{"compound": "InAlO3", "space_group": "P63/mmc", "system": "(10-10) surface, 8.5 Å film", "method": "PBE+D3", "CBM depth below vacuum [eV]": 4.29}
{"compound": "SiO2", "space_group": "Pna21, no. 33", "system": "neutral oxygen vacancy (V_O) (site 1 of 2), 24-atom supercell, O-rich conditions", "method": "PW91", "remark": "doubtful: it includes the strain energy of another functional's geometry", "energy of formation [eV]": 4.91}
{"compound": "Sc2PCl3", "space_group": "P4/mmm, no. 123", "method": "GGA-PBE", "C44 [GPa]": 18.40, "highest zone-center phonon frequency of the computed cell [1/cm]": 272.0}
{"compound": "HfGeTe4", "space_group": "Cmc21", "method": "r2SCANh", "calculated E_gap [eV]": 0.71, "expt.": "band gap = 0.6 eV (UV-vis-NIR absorption)"}
{"compound": "InAlSb2", "space_group": "P3m1, no. 156", "system": "neutral aluminum vacancy (V_Al), 36-atom simulation cell", "method": "GGA-PBEsol", "average outward breathing displacement of the defect's nearest neighbours [Å]": -0.377, "largest atomic shift in the host crystal [Å]": 1.132}
{"compound": "Cs2S3(100) surface", "space_group": "Cmc21, no. 36", "system": "7.6-Å-thick slab", "method": "GGA-PBEsol", "ionization potential (IP) [eV]": 4.26}
{"compound": "BeGeAs2", "space_group": "P3m1, no. 156", "method": "GGA-PBEsol", "cell length a [Å]": 3.808, "lattice constant c [Å]": 6.287, "mass per unit volume [g cm⁻³]": 4.869, "average nearest-neighbor distance [Å]": 2.302, "separation of the closest pair of atoms [Å]": 2.240}
{"compound": "Ga2CO(11-20) surface", "space_group": "P3m1, no. 156", "system": "5.0-Å-thick slab", "method": "WC", "remark": "doubtful", "electronic density of states near the Fermi level (within about 0.2 eV) [states/eV per atom]": 0.141}
{"compound": "W4SeTe7", "space_group": "P3m1", "system": "neutral W vacancy (site 4 of 4), 36-atom cell", "method": "rVV10", "remark": "doubtful", "total magnetization of the cell [μB]": 0.133, "max. atomic spin moment m_s [μB]": 0.023}
{"compound": "quaternary Heusler VFeCoAl", "space_group": "F-43m", "method": "GGA-PBEsol", "electronic density of states near the Fermi level (within about 0.4 eV) [states/eV per atom]": 0.879, "spin polarization near E_F [%]": 41.53, "max. atomic spin moment m_s [μB]": 0.607}
{"compound": "InGaS3", "space_group": "R32", "method": "GGA-PBE", "remark": "without LO-TO splitting", "top zone-centre optical mode [1/cm]": 336}
{"compound": "ZnTe", "space_group": "R3m", "system": "Cl substituting for Te, under +2% of biaxial strain in the (111) plane, 12.5% Cl", "method": "GGA-PBE", "cell length a [Å]": 4.458, "lattice constant c [Å]": 10.49, "avg. dopant–NN distance (4 neighbors) [Å]": 2.716, "per-atom volume change ΔV/V_0 [%]": -0.441}
{"compound": "MnSb(11-20) surface", "space_group": "P63/mmc, no. 194", "system": "6.0-Å-thick slab", "method": "GGA-PBEsol", "average nearest-neighbor distance [Å]": 2.658, "film thickness (nucleus to nucleus) [Å]": 4.089, "separation of the closest pair of atoms [Å]": 2.631}
{"compound": "MgFeF4", "space_group": "Cmmm, no. 65", "system": "neutral magnesium vacancy (V_Mg), 24-atom cell, chemical potentials of the pure elements", "method": "GGA-PBEsol", "remark": "doubtful", "energy of formation [eV]": 4.40}
{"compound": "ScGaO3", "space_group": "Cm, no. 8", "method": "GGA-PBEsol", "formation enthalpy [eV/atom]": -2.72}
{"compound": "NbVN2", "space_group": "P3m1, no. 156", "method": "PET-OMat-S (machine-learned potential)", "lowest zone-center optical phonon frequency (negative if imaginary) [1/cm]": 124.8}